Computed values

Compound	Space group	Case	Functional	Remark	Result	experiment
MgCd4Te5	R3m	+2.25% uniaxial strain along [1-100], other dimensions held	LDA	-	energy relative to the unstrained structure 3.549 meV/atom; longitudinal stress in uniaxial tension (+) or compression (−) 1.455 GPa	-
SiGe2P4	Fd-3m, no. 227	-	HSE06	-	formation energy from the elements 0.3 eV per atom	-
Cu3PS4	Pmn21	-1.6% biaxial strain in the (001) plane	r2SCAN	-	cell length a 7.106 Å; b-axis length 6.190 Å; lattice constant c 6.097 Å; density ρ 4.333 g cm⁻³; average nearest-neighbor distance 2.144 Å; shortest center-to-vertex distance in the S coordination polyhedron 2.070 Å	Cu3PS4 (Pmn21): a = 7.282, b = 6.339, c = 6.075 Å (diffraction, on the paper's own axes)
In2Ga2P3Bi	Cmm2, no. 35	-	AK13	-	conduction-band effective mass 0.07 m_e	-
La3AsPSe	C2/c	-	HSE06	-	DOS near EF (about ±0.4 eV) 0.276 states/eV per atom; modulus of rigidity (Hill average) 45.98 GPa; Young's modulus (Voigt–Reuss–Hill average) 114.3 GPa; frequency of the highest optical mode at Γ in the computed cell 247.6 1/cm; mixing enthalpy with respect to Immm La3As2Se and Immm La3P2Se 1.857 meV/atom; Poisson's ratio from the Hill-averaged bulk and shear moduli 0.244	-
NaSbO2	C2/c, no. 15	-	PBEsol	doubtful: it relaxed to a cell whose proportions differ from the given one's by over 8%; without LO-TO splitting	top zone-centre optical mode 571 1/cm	-
NaLaLiInCl6	R3, no. 146	-	HSE06	-	formation energy from the elements -1.9 eV per atom	-
Li2AuCl	Fm-3m, no. 225	-	r2SCAN	-	hole effective mass (harmonic mean over directions) 0.292 m_e	-